Calculated properties

| Crystal | Symmetry | Case | measured | Functional | Result |
|---|---|---|---|---|---|
| tetragonal Sc2Sb4O8BrCl | No. 139 | - | - | GW (G0W0 from HSE06) | theoretical smallest direct gap 2.808 eV |
| orthorhombic Sc8BiSbTe6 | No. 42 | uniaxial strain ∥ [010]: -1% | - | r2SCAN | lattice constant a 8.450 Å; lattice constant b 13.47 Å; lattice constant c 14.62 Å; density 5.808 g/cm³; mean distance to the nearest neighbour 2.941 Å; shortest distance from Bi to its first shell of neighbours 2.970 Å |
| tetragonal VMnAl2 intermetallic | No. 123 | - | - | PET-OMat-S (machine-learned potential) | volume 14 Å³/atom |
| La2Ir3AlSi4 | P-4m2 | at 1.5 GPa | - | BEEF-vdW | density of states within about 0.2 eV of the Fermi level 0.656 states/eV per atom |
| orthorhombic GeSi6C7 | No. 44 | - | - | PET-OMat-S (machine-learned potential) | lowest optical phonon at the zone centre (negative if imaginary) 154.6 cm⁻¹ |
| rhombohedral S | No. 166 | - | S (Fddd): volume 25.76 Å³/atom (298 K, diffraction) | rev-vdW-DF2 | volume 21 Å³/atom |
| hexagonal titanium carbide TiC | No. 194 | - | - | HSE06 | theoretical band gap 0.0 eV |
| orthorhombic Cd2Zn2SeTe3 | No. 38 | - | - | r2SCAN | energy of formation -0.6 eV/atom |